compound; symmetry; system; lab value; theory; remark; result
WMoS4; P-3m1; under biaxial strain of +1% in the (0001) plane, other dimensions fixed; -; PBE+D3(BJ); -; "mean distance to the nearest neighbour 2.411 Å; shortest distance from W to its first shell of neighbours 2.414 Å; longest distance from W to its first shell of neighbours 2.414 Å"
SnO (tin(II) oxide); -; two-dimensional crystal, uniaxially strained by +1% along a shortest lattice vector, transverse dimensions unchanged; -; WC; -; electron affinity 2.3 eV
TlGaBi2; P4/mmm; -; -; LAK; -; volume 33 Å³/atom
HfTa2C3; Immm; -1.5% biaxial strain in the (001) plane, other dimensions held; -; LDA; -; "mean distance to the nearest neighbour 2.196 Å; shortest distance from Ta to its first shell of neighbours 2.195 Å; longest distance from Ta to its first shell of neighbours 2.204 Å"
Hf2CoP2; P63/mmc; -; -; PBE; -; net magnetic moment 0.1 μB/atom
Nb4VC5; R-3m; -; -; PET-OMAD-S (machine-learned potential); without LO-TO splitting; highest zone-center phonon frequency 654 cm-1
ScGa2BN4; P3m1; -; -; r2SCAN; -; "lattice constant a 3.141 Å; lattice constant c 10.14 Å; density 4.817 g/cm³; mean distance to the nearest neighbour 1.817 Å"
LiHV2O6; R3; -; -; PBE; -; hole mass (harmonic mean over directions) 2.475 m_e
coesite (silicon(IV) oxide); C2/c; under biaxial strain of -4.5% in the (001) plane, other dimensions fixed; -; MACE-MPA-0 (machine-learned potential); -; "energy relative to the unstrained cell 39.43 meV/atom; mean in-plane stress, positive in tension -12.91 GPa"
ThIrGa; P-62m; -; -; PBEsol; -; calculated band gap 0.0 eV
Hf2VMoSi4; Pmmm; -; -; PW91; -; density of states within about 0.2 eV of the Fermi level 0.809 states/eV per atom
GaIn3O6; R3; -; -; MACE-MPA-0 (machine-learned potential); -; volume 12 Å³/atom
TaWSe4; -; sheet; -; PET-MAD-S 1.6 (machine-learned potential); -; formation energy -0.8 eV/atom
CdZnTe2; P-4m2; +1.6% uniaxial strain along [001], other dimensions held; -; PBEsol+D3(BJ); -; "hole mass (harmonic mean over directions) 0.179 m_e; energy relative to the unstrained cell 1.664 meV/atom; uniaxial stress, positive in tension 1.047 GPa"
Fe3NiB4; Cm; -; -; PBE; -; net magnetic moment 0.2 μB/atom
Nb4AlN5; C2/m; -; -; PBE; -; volume 10 Å³/atom
W3MoGeSi7; Cm; under biaxial strain of +2.4% in the (001) plane, other dimensions fixed; -; r2SCAN; -; "mean distance to the nearest neighbour 2.624 Å; shortest distance from Ge to its first shell of neighbours 2.637 Å; longest distance from Ge to its first shell of neighbours 2.733 Å"
ZnSnO3; C2/m; -; ZnSnO3 (R-3): optical gap 3.7 eV (at an unstated temperature, by optical absorption); HSE06@PBE; -; calculated smallest direct gap 3.478 eV
K2NaNi2O4; C2/c; -; -; PBE+U; -; volume 17 Å³/atom
AlB2N3; C2/m; -; -; r2SCAN+rVV10; -; "shortest distance from B to its first shell of neighbours 1.410 Å; longest distance from B to its first shell of neighbours 1.515 Å"
ZrGeO4 (zirconium orthogermanate); I-4m2; under biaxial strain of +4.5% in the (110) plane, other dimensions fixed; -; PBEsol+D3(BJ)-ATM; -; "energy relative to the unstrained cell 56.80 meV/atom; mean in-plane stress, positive in tension 15.01 GPa"
BaCaTi2O6; Amm2; -; -; SCAN; doubtful: it includes the strain energy of another functional's geometry; formation energy -3.5 eV/atom
Hf3WO8; P1; -; -; PBE; -; volume 12 Å³/atom
Mo3ReS6Se2; P3m1; -; -; GFN1-xTB (tight binding); doubtful: it relaxed to a cell whose proportions differ from the given one's by over 8%; density of states within about 0.4 eV of the Fermi level 0.273 states/eV per atom